Experimentally, Mg2Ge (Fm-3m) has a static permittivity of 21.7. We ran DFT-r2SCAN on cubic Mg2Ge and found that its total (electronic + ionic) dielectric constant is 19.6.

We ran r2SCAN+rVV10 and HSE06 on C4H12Cl2FeO4 [P21/c, No. 14] and found that its total (electronic + ionic) dielectric constant is 4.0.

We ran DFT-r2SCAN on Al1 Ga7 O12 [P-1, No. 2] and found that its total (electronic + ionic) dielectric constant is 10.6.

When Mg1 P4 [P21/c, No. 14] is calculated with DFT-r2SCAN, the total (electronic + ionic) dielectric constant is 12.2.

We ran DFT-r2SCAN on Al1 Cu2 Ga1 Se4 [I-4, No. 82] and found that its total (electronic + ionic) dielectric constant is 10.3.

When UH12C8O6 [P-1, No. 2] is calculated with r2SCAN and r2SCAN+rVV10, the total (electronic + ionic) dielectric constant is 4.2.

We ran r2SCAN and r2SCAN+rVV10 on CdZnTe2 [Cm] and found that its total (electronic + ionic) dielectric constant is 10.5.

We ran r2SCAN and r2SCAN+rVV10 on Cl4 Cs2 Pt1 [P4/mmm, No. 123] and found that its total (electronic + ionic) dielectric constant is 4.5.

When F6 Na2 Th1 [P321, No. 150] is calculated with DFT-r2SCAN, the total (electronic + ionic) dielectric constant is 14.1.

When Nd2Tc2O7 [Fd-3m] is calculated with r2SCAN and HSE06, the total (electronic + ionic) dielectric constant is 20.6.

When Ag1 Cu2 P1 S4 [I-42m, No. 121] is calculated with DFT-r2SCAN, the total (electronic + ionic) dielectric constant is 10.0.

We ran DFT-r2SCAN on Ga1 Nb1 O4 [P2/c, No. 13] and found that its total (electronic + ionic) dielectric constant is 24.9.

Experiment gives H3 N1 (P213) a static permittivity of 4.01 (solid, 183 K). We ran r2SCAN and r2SCAN+rVV10 on H3 N1 [P213, No. 198] and found that its total (electronic + ionic) dielectric constant is 3.4.

We ran DFT-r2SCAN on LaSb3O9 [Cmcm] and found that its total (electronic + ionic) dielectric constant is 15.1.

We ran r2SCAN+U and HSE06 on Cu2 Ni1 O4 [I41/a, No. 88] and found that its total (electronic + ionic) dielectric constant is 12.4.

When ZnIn2S4 [R3m] is calculated with r2SCAN and r2SCAN+rVV10, the total (electronic + ionic) dielectric constant is 12.0.

When melilite-type Y2Be2SiO7 is calculated with DFT-r2SCAN, the total (electronic + ionic) dielectric constant is 10.7.

When Al2 Ga1 O6 V1 [R3, No. 146] is calculated with r2SCAN+U and HSE06, the total (electronic + ionic) dielectric constant is 13.3.

We ran DFT-r2SCAN on changchengite (BiIrS) and found that its total (electronic + ionic) dielectric constant is 25.8.

When Co1 Cu1 S4 Sn1 [Imma, No. 74] is calculated with DFT-r2SCAN, the total (electronic + ionic) dielectric constant is 14.9.

When Cu2 In1 O4 Y1 [P-3m1, No. 164] is calculated with DFT-r2SCAN, the total (electronic + ionic) dielectric constant is 9.3.

When KPb [I41/acd] is calculated with DFT-r2SCAN, the total (electronic + ionic) dielectric constant is 16.7.

We ran DFT-r2SCAN on kesterite Cu2ZnGeSe4 and found that its total (electronic + ionic) dielectric constant is 14.1.

When As1 Cu1 Sr1 [P63/mmc, No. 194] is calculated with DFT-r2SCAN, the total (electronic + ionic) dielectric constant is 18.3.